Calculated properties

[r2SCAN+U] tetragonal lead ferrotantalate (P4/mmm, tetragonal): cell volume per atom = 13 Å3/atom
[r2SCAN+rVV10] tetragonal KCdBi (P4/nmm, tetragonal): cell volume per atom = 33 Å3/atom
[r²SCAN] KCu2Mo2Cl9 (P-6): cell volume per atom = 26 Å3/atom
[r2SCANh] tetragonal BaMgSn (P4/nmm, tetragonal): cell volume per atom = 33 Å3/atom
[r2SCAN+rVV10] tetragonal Rb₃Mg₂Cl₄F₇ (I4/mmm, tetragonal): cell volume per atom = 19 Å3/atom
[r²SCAN] PbCdF6 (R-3): cell volume per atom = 16 Å3/atom
[r²SCAN] orthorhombic Sc₂Ti₂IrB₅ (Cmcm, orthorhombic): cell volume per atom = 11 Å3/atom
[r²SCAN] triclinic Na₄(CO₃)F₂ (P1, triclinic): cell volume per atom = 12 Å3/atom
[GGA-PBE] LiMnCoGe (F-43m): cell volume per atom = 12 Å3/atom
[HSE] tetragonal thorium(IV) silicate (I4₁/a, tetragonal): cell volume per atom = 12 Å3/atom; vs lab value: ThSiO4 (I41/amd): volume = 13.45 Å³/atom (diffraction)
[GGA-PBE] Cs3MgCl5 (I4/mcm): cell volume per atom = 37 Å3/atom
[r²SCAN] trigonal anhydrous potassium alum (P-3, trigonal): cell volume per atom = 13 Å3/atom; vs lab value: KAl(SO4)2 (P321): volume = 12.72 Å³/atom (diffraction)
[GGA-PBE] tetragonal La₂Mn₂I (P4/mbm, tetragonal): cell volume per atom = 26 Å3/atom
[HSE] cubic plumbous fluoride (Fm-3m, cubic): cell volume per atom = 18 Å3/atom; vs lab value: volume = 17.46 Å³/atom (diffraction)
[GGA-PBE] trigonal Na₂MnFeH₆ (P-3m1, trigonal): cell volume per atom = 11 Å3/atom
[HSE] hexagonal ordered Mg₀.₇₅Cd₀.₂₅S (P6₃mc, hexagonal): cell volume per atom = 23 Å3/atom
[r²SCAN] rhombohedral PmMg₉Cd₆Bi₁₁ (R3m, rhombohedral): cell volume per atom = 29 Å3/atom
[r²SCAN] rhombohedral Lu₂ZnTiO₆ (R3, rhombohedral): cell volume per atom = 12 Å3/atom
[r2SCAN+rVV10] cubic RbCoI₃ (Pm-3m, cubic): cell volume per atom = 35 Å3/atom
[r2SCAN+U] trigonal Co₃V₂O₇(OH)₂ (P-3m1, trigonal): cell volume per atom = 14 Å3/atom
[r2SCANh] trigonal CaZn₂N₂ (P-3m1, trigonal): cell volume per atom = 12 Å3/atom
[GGA-PBE] cubic Sc₂PdIn (Fm-3m, cubic): cell volume per atom = 20 Å3/atom
[r2SCAN+rVV10] BaHgSiTe4 (I-4): cell volume per atom = 35 Å3/atom
[HSE] orthorhombic BaSrHf₂O₆ (Imm2, orthorhombic): cell volume per atom = 14 Å3/atom